First-principles data

Compound  Space group  System  Method  Remark  Result  experimental value
ScCu3Ga2 (10-10)  P63/mmc  3.6 Å thick layer  DFT (PBEsol)  -  vacuum work function 4.33 eV  -
Sr3Ga2As4  C2/m  Zn_Ga defect, 1 out of 6  DFT (r2SCAN)  -  electronic DOS in a window of about ±0.4 eV centered on the Fermi energy 0.227 states/eV per atom  -
Ca2Mg3Ag  P63/mmc  -  r2SCAN-L  doubtful: it includes the strain energy of another functional's geometry  enthalpy of formation -0.17 eV per atom  -
Sn2Zr3Se8 (110)  C2/m  6.7 Å thick layer  DFT (r2SCAN)  -  ionization energy 5.35 eV  -
MgCd2SnO4  Amm2  neutral Mg_i defect, 32 atoms/cell  rVV10  doubtful  M_tot per cell 0.222 μB; largest single-site spin moment (m_max) 0.015 μB  -
V2MoGe6 (001)  C222  19.7 Å thick layer  hybrid DFT (HSE06)  doubtful  vacuum work function 4.74 eV  -
InSeO3F (001)  P-1  13.0 Å thick layer  DFT (PBEsol)  -  average nearest-neighbor distance 1.860 Å; extent of the slab's atomic coordinates along the surface normal 12.10 Å; separation of the closest pair of atoms 1.697 Å  -
Pb4SnSeTe4  R-3m  -  optB88-vdW  doubtful: it includes the strain energy of another functional's geometry  enthalpy of formation -0.45 eV per atom  -
LiRhSe2  P-3m1  -  AM05  doubtful: it includes the strain energy of another functional's geometry  enthalpy of formation -0.74 eV per atom  -
La2GaAl5  Amm2  (010) surface, 16.5 Å film  DFT (PBEsol)  -  calculated VBM–CBM gap 0.00 eV  -
Nb2Co2GaSb  I-42d  Hf_Nb defect, 1 out of 8  hybrid DFT (HSE06)  -  calculated widest DOS gap near the Fermi level E_F 1.174 eV; calculated energy gap between occupied and unoccupied states 0.000 eV  -
Sc2Zn2O5 (10-10)  P-3m1  8.3 Å thick layer  hybrid DFT (HSE06)  -  surface energy per unit area 1.18 J/m2  -
B2 NiAl  -  -  DFT (r2SCAN)  -  electronic DOS in a window of about ±0.4 eV centered on the Fermi energy 0.407 states/eV per atom  -
Lu2O3 (0001)  R-3c  9.8 Å thick layer  hybrid DFT (HSE06)  -  calculated minimum vertical band gap 3.368 eV  bulk Lu2O3 (Ia-3): band gap = 5.5 eV
B2 RuAl  -  Sb_Al defect, 6.25% Sb doping  rev-vdW-DF2  -  electronic DOS in a window of about ±0.4 eV centered on the Fermi energy 0.709 states/eV per atom  -
zircon-type ScVO4  -  -  RS-DDH  -  calculated widest DOS gap near the Fermi level E_F 4.639 eV; calculated energy gap between occupied and unoccupied states 4.639 eV  optical gap = 3.49 eV (77 K, lowest band of the luminescence excitation spectrum)
CaTi2O4-type Fe3O4  -  Si_Fe defect (site 1 of 2), 1 out of 18  DFT (PBEsol)  not the ground state; doubtful: the cells may differ in a second way, such as a distortion that only some of them made, so their differences needn't come from the stated change  electronic DOS in a window of about ±0.4 eV centered on the Fermi energy 0.785 states/eV per atom; spin polarization ratio near the Fermi energy -62.81 %  -
Fe2NiGa inverse Heusler alloy  -  neutral Ga_Fe defect (next to 4 Fe and 4 Ni), 32 atoms/cell  DFT (PBEsol)  -  mean outward NN displacement Δr around the defect 0.001 Å; largest host-atom relaxation distance 0.035 Å  -
Mg3ZnSn2O8  Imm2  neutral Zn-on-Mg antisite (4-fold site), 28-atom cell  hybrid DFT (HSE06)  -  mean outward NN displacement Δr around the defect 0.003 Å; largest host-atom relaxation distance 0.009 Å  -
MoCo6Al  P-6m2  Ni_Co defect (site 2 of 2), 1 out of 18  DFT (PBEsol)  -  a 5.020 Å; c-axis length 4.051 Å; ⟨d⟩ from the doped site to its 12 NNs 2.504 Å; atomic volume change ΔΩ/Ω_0 0.022 %  -
TaCu2Al (110)  P4/mmm  6.1 Å thick layer  optB88-vdW  doubtful  electronic DOS in a window of about ±0.2 eV centered on the Fermi energy 0.660 states/eV per atom  -
Be4CdTe5  I-4m2  -  DFT (PBEsol)  -  lowest optical phonon frequency at Γ (imaginary shown as negative) 39.69 cm^-1  -
LaAgSeTe  P21/c  neutral Se-on-Te antisite, 32-atom cell, from the pure elements  hybrid DFT (HSE06)  -  formation energy -0.26 eV  -
IrO3 (11-20)  R-3c  12.0 Å thick layer  MS-PBEl  -  vacuum work function 6.55 eV  -
TaSn2SSe5  P3m1  neutral V_Se defect (site 4 of 5), supercell size: 36 atoms, reference: pure elements  AM05  doubtful: it includes the strain energy of another functional's geometry  formation energy 1.21 eV  -
FeSn  -  (10-11) film, about 8 Å thick, with Pb for the outermost Sn  hybrid DFT (HSE06)  doubtful  vacuum work function 4.13 eV  -
Ba3V2O8  R-3m  -  LC-ωPBE  -  calculated widest DOS gap near the Fermi level E_F 11.14 eV; calculated energy gap between occupied and unoccupied states 11.14 eV  optical gap = 4.0 eV (rhombohedral, fundamental absorption boundary, optical absorption)
IrAsTe (010)  Pca21  12.3 Å thick layer  rev-vdW-DF2  doubtful: it includes the strain energy of another functional's geometry  surface energy per unit area 1.11 J/m2  -
ZnSb2 (001)  P21/c  8.6 Å thick layer  PET-OMat-S (machine-learned potential)  -  surface energy per unit area 0.32 J/m2  -
ScHf3Pt2  Pmc21  (010) surface, 8.1 Å film  MS0  doubtful: it includes the strain energy of another functional's geometry  surface energy per unit area 2.06 J/m2  -
PdAuCuSn2 (11-20)  P3m1  4.4 Å thick layer  DFT (PBEsol)  doubtful  vacuum work function 4.17 eV  -
Ti3VIn2  Amm2  -  AM05  doubtful: it includes the strain energy of another functional's geometry  enthalpy of formation -0.09 eV per atom  -